Calculated properties

| formula | space group | case | theory | remark | result | experiment |
|---|---|---|---|---|---|---|
| rock-salt LiBr | Fm-3m | - | GGA-PBEsol | - | volume per atom 19.8 Å3/atom | volume 20.81 Å³/atom (diffraction) |
| rock-salt barium monosulfide | Fm-3m | P = 1.5 GPa | PBEsol0 | - | calculated energy band gap 3.64 eV | BaS (Fm-3m) at ambient pressure: band gap 3.88 eV |
| BN | P-6m2 | - | rev-vdW-DF2 | - | bulk modulus B0 138 GPa | BN (4-coordinate): bulk modulus 369 GPa |
| ZnAl2Se4 | I-4 | on the lattice of CdAl2Se4 | LDA | - | elastic stiffness c33 53.66 GPa; elastic stiffness c44 33.93 GPa; Poisson's ratio (Voigt–Reuss–Hill average) 0.212; aggregate compressional wave velocity VP 3.956 km/s; isotropic aggregate VS 2.392 km/s; Debye temperature (elastic) 271.7 K | - |
| MgCuP | P6_3/mmc | - | PET-OMat-S (machine-learned potential) | - | bulk modulus B0 88 GPa | - |
| rock-salt ScAs | Fm-3m | +2.4% biaxial strain in the (001) plane, other dimensions held | MACE-MPA-0 (machine-learned potential) | without LO-TO splitting | highest optical phonon frequency at Γ 218 1/cm | - |
| delta′-NbN | P63/mmc | +2% biaxial strain in the (0001) plane | GGA-PBEsol | - | strain perpendicular to the (0001) plane -1.080 % | - |
| NbTiMo2 | Cmmm | - | GGA-PBEsol | without LO-TO splitting | highest optical phonon frequency at Γ 248 1/cm | - |